Within DFT (r2SCAN), an Ag₃NSeO₃(101̄1) slab (R3c) is found to have a specific surface energy of 0.50 J/m2.

Within hybrid DFT (HSE06), K₃AgO (Pm3̄m) is found to have a calculated energy band gap of 1.42 eV.

Within DFT (r2SCAN), Ca2Ge (Fm-3m) (temperature: 300) is found to have a c-axis lattice thermal conductivity at 300 K from the Boltzmann transport equation with r2SCAN of 6.50 W m⁻¹ K⁻¹.

AgTe₃ (Im3̄m) was studied in r²SCAN+rVV10, from the Fermi surface, where its ⟨ωp⟩ equals 6.58 eV.

MgB₂S₄ (Imma) was studied in a learned potential, quasi-harmonic to first order, on a structure that the potential relaxed and DFT didn't, where its axial thermal expansivity (1/c)(dc/dT) at 300 K from an ML potential equals 3.6 ppm/K.

InAs₇Se₁₂ (Pc) was studied in r²SCAN+rVV10, where its net magnetization equals 0.00 μB per atom.

a C40 niobium disilicide(101̄3) slab (P6₂22) was studied in DFT (r2SCAN), where its specific surface energy equals 2.35 J/m2.

Within r²SCAN+rVV10, a (011̄2) slab of molybdenum tetraboride (MoB₄) (R3̄m) is found to have a specific surface energy of 3.06 J/m2.

Within DFT (r2SCAN), TiBeB (Imma) is found to have an E_f of -0.65 eV/atom.

Ta₃Ir₄Al (P4/mmm) was studied in DFT (r2SCAN), where its mass per unit volume equals 18.25 g/cm³, its energy above the convex hull of competing phases equals 6 meV per atom, its cohesive energy equals 7.77 eV/atom and its total DOS at the Fermi energy equals 0.57 per eV per atom.

rock-salt radium sulphide was studied in DFT (r2SCAN), where its net magnetization equals 0.00 μB per atom.

Within anisotropic Eliashberg theory in r²SCAN, ScTiN₂ (R3̄m) (spin-orbit: if heavy) is found to have an anisotropic Eliashberg Tc (r2SCAN, with any spin-orbit correction) of 2.1 K.

Within DFT (r2SCAN), Ge₂As₂S₇ (P2₁/c) is found to have an E_f of -0.29 eV/atom.

Within DD-r²SCANH, ErLuH₂O₂ (P4̄m2) (remark: 4f levels left out) is found to have a calculated energy band gap of 5.81 eV.

Sc₄ZrN₄ (I4/m) was studied in DFT (r2SCAN), where its compression modulus equals 177 GPa.

Within DFT (r2SCAN), PbTe (P63/mmc) is found to have a compression modulus of 42 GPa. Experimentally, PbTe (rock-salt, Fm-3m) has a bulk modulus of 41 GPa.

Within hybrid DFT (HSE06), TaIrGe (F-43m) is found to have a calculated energy band gap of 1.61 eV. In experiments on it, the band gap is 1.64 eV (cubic half-Heusler (LiAlSi-type), ceramic, 300 K, UV-vis diffuse reflectance).

Within DFT (r2SCAN), GaAlO3 (Pna21) is found to have an E_f of -2.69 eV/atom.

Na₂AuP (P6₃/mmc) was studied in hybrid DFT (HSE06), where its E_f equals -0.39 eV/atom.

ordered Hg₀.₅Cd₀.₅Se (P4̄m2) (temperature: 300) was studied in r²SCAN+rVV10, where its c-axis lattice thermal conductivity at 300 K from the Boltzmann transport equation with r2SCAN equals 0.51 W m⁻¹ K⁻¹.

Within r²SCAN+rVV10, RaHfSe₃ (C2/m) is found to have a mass per unit volume of 7.34 g/cm³, an energy above the convex hull of competing phases of -17 meV per atom and a cohesive energy of 5.18 eV/atom.

Within DFT (r2SCAN), KCdAs (Pbca) is found to have a compression modulus of 21 GPa.

Within DFT (r2SCAN), CaTh₃C₆ (R3c) is found to have a shear modulus of 49 GPa and an E of 126 GPa.

Within r²SCAN's bands fitted to HSE06's (with spin-orbit coupling), SrPb₄Se₅ (I4/mmm) (temperature: 600, bands: hse06, carriers: electrons, doping: 19) is found to have a band-gap energy of the bands employed, from HSE06 with spin-orbit coupling (SOC) of 0.55 eV.

CsMgH3 (P63/mmc) (temperature: 300) was studied in Boltzmann equation in r²SCAN, where its mean relative phonon linewidth at 300 K (r2SCAN) equals 2.5 % and its off-diagonal share of the lattice thermal conductivity at 300 K from r2SCAN Boltzmann transport equals 1.00 %.

CaTmS2 (Fd-3m) was studied in DFT (r2SCAN), where its mass per unit volume equals 5.36 g/cm³, its energy above the convex hull of competing phases equals 15 meV per atom and its total DOS at the Fermi energy equals 0.32 per eV per atom.

Within GW (G0W0@r²SCAN), CsLiZn₂Br₆ (P1) is found to have a calculated energy band gap of 6.33 eV.

Within DFT (r2SCAN), V₃B₄ (P4₂/nmc) is found to have a net magnetization of 0.00 μB per atom.

Y₄ZrRu₂N (C2/c) was studied in DFT (r2SCAN), where its mass per unit volume equals 6.48 g/cm³, its energy above the convex hull of competing phases equals 86 meV per atom, its cohesive energy equals 5.67 eV/atom and its total DOS at the Fermi energy equals 0.54 per eV per atom.

A (010) slab of diboron trioxide (B₂O₃) (Imm2) was studied in DFT (r2SCAN), where its E_vac − E_VBM equals 8.25 eV.

LiMg3HgAuAl2O8 (P2/m) was studied in DFT (r2SCAN), where its calculated Kane energy EP of the lowest direct interband transition equals 0.81 eV.

Within DFT (r2SCAN), a TbReCo(112) slab (Cmcm) is found to have an E_vac − EF of 3.19 eV.